DFT results

crystal; space group; system; measured; method; remark; result
HgGeTe₂; -; two-dimensional structure; -; DFT-PBEsol; doubtful; work function 5.01 eV
tetragonal In₂AlSb₃; I4̄m2, no. 119; -; -; DFT-PBEsol; -; "second-order elastic constant C33 66.12 GPa; second-order elastic constant C44 29.80 GPa; Poisson's ratio (Voigt–Reuss–Hill average) 0.285; calculated Vickers hardness (empirical relation) 3.498 GPa; longitudinal wave speed c_L in a polycrystal 3.831 km s⁻¹; transverse sound velocity v_t of the polycrystalline aggregate 2.099 km s⁻¹"
tetragonal Pb₂CGe; P4̄m2, no. 115; -; -; PBE+D3(BJ); -; ΔE_f 1.06 eV per atom
NbSe₂ (niobium diselenide); -; two-dimensional structure, biaxial strain ε_∥ = +1.2%; -; WC; -; density of states within about 0.2 eV of the Fermi energy 0.888 states/eV per atom
tetragonal RuCoPdSi₆; I4mm, no. 107; -; -; PET-OMat-S (machine-learned potential); -; V/N 14.7 Å³/atom
L12 Ag₃Au; Pm3̄m, no. 221; -; -; PBEsol+SOC; -; density of states within about 0.2 eV of the Fermi energy 0.314 states/eV per atom
beta-silicon nitride; -; P63 before optimization; formation enthalpy -828 kJ/mol (powder, 298.15 K, fluorine combustion calorimetry); vdW-DF2; -; ΔE_f -1.17 eV per atom
orthorhombic BaSnTi₂O₆; Amm2, no. 38; -; -; DFT-r2SCAN; -; effective mass of electrons 0.96 m₀
Mn6AlSnC2; P4/mmm; -; -; rSCAN; -; calculated band-gap energy 0.00 eV
hexagonal NbMo₃N₄; P6̄m2, no. 187; (101̄0) plane strained biaxially by -1%; -; DFT-r2SCAN; -; V/N 10.1 Å³/atom
orthorhombic NbTi₃Si₄; Pmmm, no. 47; -; -; DFT (LDA); -; V/N 14.2 Å³/atom
trigonal PbMgSe₂; P3m1, no. 156; -; -; rev-vdW-DF2; -; orientationally averaged effective hole mass (harmonic average) 0.821 m₀
tetragonal InLiS; P4/mmm, no. 123; -; -; DFT-PBE; -; "second-order elastic constant C13 1.29 GPa; second-order elastic constant C33 121.9 GPa; second-order elastic constant C44 9.31 GPa; Poisson's ratio (Voigt–Reuss–Hill average) 0.255; longitudinal wave speed c_L in a polycrystal 3.745 km s⁻¹; transverse sound velocity v_t of the polycrystalline aggregate 2.148 km s⁻¹"
hexagonal ordered Ta₀.₂Nb₀.₈N; P6̄m2, no. 187; uniaxial strain ε = +2% along [112̄0]; -; PET-OMat-S (machine-learned potential); -; V/N 11.2 Å³/atom
tetragonal Zn₆Cu₂CO; P4/mmm, no. 123; -; -; MACE-MPA-0 (machine-learned potential); -; V/N 13.9 Å³/atom
monoclinic InGa₂Al₃Sb₆; Pm, no. 6; -; -; MACE-MPA-0 (machine-learned potential); -; bulk modulus K 49 GPa
Sn₂Pt₂S₄Te₃Se; -; two-dimensional structure, uniaxial strain ε_xx = +3%, x ∥ shortest lattice vector; -; DFT-PBEsol; -; "strain energy E_s 6.296 meV per atom; σ_2D (uniaxial, tensile positive) 1.725 N/m"
delafossite silver aluminate; R3̄m, no. 166; -; -; DFT-PBE; -; "min. optical phonon freq. at Γ (imag. as negative) 98.02 cm-1; ⟨ε_∞⟩ 5.799"
orthorhombic Fe₂PtPd₃Ni₂; Amm2, no. 38; -; -; DFT-PBE; -; net magnetization 1.15 μ_B/atom
tetragonal GeBiSbS₄; I4̄m2, no. 119; -; -; WC; doubtful: it includes the strain energy of another functional's geometry; ΔE_f -0.23 eV per atom
hexagonal Ti (titanium); P6/mmm, no. 191; -; -; DFT-r2SCAN; -; min. optical phonon freq. at Γ (imag. as negative) 153.0 cm-1
rhombohedral Sc₄IrCuAl₂; R3̄m, no. 166; (0001) plane strained biaxially by +0.5%; -; SevenNet-0 (machine-learned potential); -; "strain energy E_s 0.364 meV per atom; mean in-plane normal stress in the tension-positive convention 0.634 GPa"
MnSSe; -; two-dimensional structure; -; MS2; -; maximum local spin moment 2.797 μ_B
orthorhombic HfZrTiN₃; Imm2, no. 44; (001) plane strained biaxially by -0.75%; -; PET-MAD-S 1.6 (machine-learned potential); -; V/N 11.1 Å³/atom
Al3As2Sb; P3m1; +0.5% biaxial strain in the (10-10) plane; -; DFT-r2SCAN; -; "lattice parameter c 10.19 Å; mass per unit volume 3.878 g/cm³; average nearest-neighbour interatomic distance 2.498 Å; shortest Al–neighbor distance in the first coordination shell 2.469 Å; maximum distance from Al to its first-shell neighbors 2.669 Å; ε_⊥ (normal to the (101̄0) plane) -0.309 %"
rhombohedral ordered Ga₀.₅Al₀.₅N; R3m, no. 160; +6.75% [112̄0]/[11̄00] shear strain; -; DFT-PBEsol; without LO-TO splitting; highest phonon wavenumber at q = 0 (without LO–TO splitting) 709 cm-1
cubic Sr₂TiMoO₆; Fm3̄m, no. 225; -; -; DFT-r2SCAN; -; "mass per unit volume 5.637 g/cm³; average nearest-neighbour interatomic distance 2.131 Å; lattice parameter along the a axis 7.879 Å; mean Ti-site bond distance (CN = 6) 1.967 Å"
monoclinic TaMo₂ReS₈; P2/m, no. 10; at 4.5 gigapascals; -; DFT (LDA); -; calculated band-gap energy 0.00 eV
tetragonal Mn₂CoFe; P4/mmm, no. 123; -; -; DFT-r2SCAN; doubtful; V/N 11.9 Å³/atom
orthorhombic MnFeCoNi₅; Pmm2, no. 25; (001) plane strained biaxially by +1%; -; DFT-PBEsol; -; "lattice parameter along the a axis 3.513 Å; cell length b 3.566 Å; lattice parameter c 6.886 Å; mass per unit volume 8.917 g/cm³; average nearest-neighbour interatomic distance 2.447 Å; shortest Mn–neighbor distance in the first coordination shell 2.479 Å"
monoclinic SnHfSiO₆; P2, no. 3; uniaxial strain ε = +2% along [010]; -; HSE06@PBE; -; calculated E_g^dir 5.218 eV
orthorhombic CO₂ (carbon dioxide); Ima2, no. 46; -; -; DFT-r2SCAN; -; calculated E_g^dir 7.874 eV